Calculated properties

Crystal  Symmetry  Case  expt.  Functional  Atomic volume [Å³/atom]
chalcopyrite InLiSe2  -  -  -  DFT-HSE06  26.3
PdP2  Pa-3  -  -  PET-OMat-S (machine-learned potential)  15.9
cubic nickel gallium sulfide Ni2GaS4  Fd-3m, no. 227  -  -  DFT-PBEsol  16.1
monoclinic C7H3F2N  P21/m, no. 11  2 GPa  C7H3F2N (P21/m) at ambient pressure: volume 11.80 Å³/atom (172 K, diffraction)  HSE06+D3(BJ)  10.2
cubic V-Pt compound VPt  Pm-3m, no. 221  -  VPt (P4/mmm): volume 14.08 Å³/atom (diffraction)  r²SCAN+rVV10  15.0
orthorhombic Ga2STe2  Imm2, no. 44  -  -  PET-OMAD-S+D3(BJ) (machine-learned potential)  25.9
orthorhombic Ta-Rh-Co-Pt compound TaRhCoPt  Pmmm, no. 47  [001] axis strained uniaxially by +0.5%  -  DFT-r2SCAN  14.2
orthorhombic Ta-V-Co compound Ta3VCo2  Fmm2, no. 42  [001] axis strained uniaxially by +1.5%  -  DFT-HSE06  14.6
RhRu7  P-6m2  at 10 GPa  -  DFT-r2SCAN  14.4
orthorhombic copper aluminum telluride CuAlTe2  Pmn21, no. 31  -  -  DFT-HSE06  27.9
Al6N3As2Sb  Cm  -  -  DFT-r2SCAN  16.4
tetragonal Ag-Au-In compound Ag12AuIn3  P4/mmm, no. 123  -  -  DFT-r2SCAN  18.1
cubic Ni  Fm-3m, no. 225  (110)-plane biaxial strain: +1.5%  unstrained Ni (Fm-3m): volume 10.94 Å³/atom (diffraction)  ADP (force field)  11.1
tetragonal Pt-Hg-In compound Pt3HgIn2  P4/mmm, no. 123  -  -  DFT (LDA)  17.0
cubic lead cadmium telluride Pb3CdTe4  P-43m, no. 215  -  -  DFT-PBEsol  43.1
tetragonal vanadium cobalt silicide V5CoSi2  P-4m2, no. 115  [110] axis strained uniaxially by +2.4%  -  DFT-PBEsol  12.3
trigonal ZnHg3S2Se2  P3m1, no. 156  -  -  PET-MAD-S 1.6 (machine-learned potential)  26.1
trigonal lead cadmium sulfide PbCdS2  P3m1, no. 156  -  -  DFT (LDA)  28.3
monoclinic nickel gallium sulfide Ni2GaS3  Cm, no. 8  chemically ordered, Imm2  -  PET-OMat-S (machine-learned potential)  17.4
rhombohedral sodium lithium tantalum oxide NaLiTa2O6  R3, no. 146  R3 configuration, 46% heteroatomic pairs  -  DFT-PBEsol  12.0
tetragonal Hf-Mo-Ir compound Hf4MoIr3  I4/mmm, no. 139  -  -  DFT-PBEsol  17.1
monoclinic InAg2SeS2  Cc, no. 9  (001)-plane biaxial strain: +2%  -  MACE-MPA-0 (machine-learned potential)  26.3
MgCu2-type Fe2Zr  -  -  volume 14.83 Å³/atom (diffraction)  EAM (force field)  13.7
monoclinic ZnBaGeS4  P21/m, no. 11  -  -  DFT-PBEsol  23.9
orthorhombic ScCa3NSb2  Immm, no. 71  [010] axis strained uniaxially by -0.5%  -  DFT-r2SCAN  24.3
tetragonal Ag-Cu compound AgCu  P4/mmm, no. 123  -  -  DFT (LDA)  13.6
tetragonal PtCo4Ru2GeSi4  I4mm, no. 107  -  -  DFT-PBEsol  11.7
Ti2GeSiO8  I-4  -  -  SevenNet-0 (machine-learned potential)  9.4
FeCo3Al2  P4/mmm  +1% uniaxial strain along [001]  -  WC  11.4
Ta3MoSe8  Imm2  +1% uniaxial strain along [100]  -  rev-vdW-DF2  21.9
orthorhombic Mn-Fe-Al compound MnFe3Al2  Cmmm, no. 65  8 GPa  -  DFT-PBEsol  10.7
K2NiF4-type SnSr2O4  I4/mmm, no. 139  6 GPa  -  PET-MAD-S 1.6 (machine-learned potential)  14.2